According to PET-MAD-S 1.6+D3(BJ) (machine-learned potential), Sr2SnF8 [C2/m] has a bulk modulus of 61 GPa.
At the rVV10 level, V3Fe4Ga [Pmmm] shows a bulk modulus of 214 GPa.
At the r2SCAN level, MoPt3 [Pm-3m] shows a bulk modulus of 267 GPa.
According to PBEsol, Ni6Al5Ga [Cmmm] has a bulk modulus of 175 GPa.
According to r2SCAN, Sr3Fe2O4I2 [I4/mmm] has a bulk modulus of 34 GPa.
According to PET-OMat-S+D3(BJ) (machine-learned potential), CdN4H8Cl2 [C2/m] has a bulk modulus of 24 GPa.
At the SevenNet-l3i5 (machine-learned potential) level, Zr6RuSi2 [P-62m] shows a bulk modulus of 119 GPa.
At the PBEsol level, NbCo2B4 [Immm] (with the lattice vectors of CrCo2B4) shows a bulk modulus of 466 GPa.
According to PET-OMat-S (machine-learned potential), Ti4CoCu3 [Pmm2] has a bulk modulus of 130 GPa.
At the HSE06 level, Sc4ZrZn5 [P4/mmm] shows a bulk modulus of 84 GPa.
At the SevenNet-l3i5 (machine-learned potential) level, Sr2CdH6 [I4/mmm] (remark: doubtful: it relaxed to a cell whose proportions differ from the given one's by over 8%) shows a bulk modulus of 37 GPa.
According to PET-OMat-S (machine-learned potential), ZnSc2GeN4 [I-42m] (with the lattice vectors of ZnGa2GeN4) has a bulk modulus of 227 GPa.
At the PBEsol level, MnAl2TiO6 [R3] (remark: not the ground state) shows a bulk modulus of 210 GPa.
According to Stillinger-Weber (force field), Hg4CdSe4Te [Imm2] has a bulk modulus of 49 GPa.
According to SevenNet-l3i5 (machine-learned potential), PdPt3Al8 [Pm-3m] has a bulk modulus of 127 GPa.
At the PBEsol level, Ba4Rh2Au2CN [I4/mmm] shows a bulk modulus of 65 GPa.
According to SevenNet-l3i5 (machine-learned potential), HfNi4Li [F-43m] has a bulk modulus of 176 GPa.
According to MACE-MPA-0 (machine-learned potential), Hf8In [I4/mmm] has a bulk modulus of 113 GPa.
According to r2SCAN, LaLuCu2O4 [P-3m1] has a bulk modulus of 120 GPa.
Experimentally, HfTiO4 (columbite-type (alpha-PbO2), disordered cations, Pbcn) has a bulk modulus of 147 GPa (ceramic, 300 K, high-pressure x-ray diffraction). According to PBEsol, hafnium titanate (HfTiO4) [Pm] has a bulk modulus of 236 GPa.
According to PET-OMat-S (machine-learned potential), CdGaAsSe [R3m] has a bulk modulus of 49 GPa.
According to PET-OMat-S (machine-learned potential), full-Heusler Co2FeGa has a bulk modulus of 192 GPa.
At the EAM (force field) level, TaTi3 [I4/mmm] shows a bulk modulus of 109 GPa.
At the rev-vdW-DF2 level, AlAsSiS [P3m1] shows a bulk modulus of 34 GPa.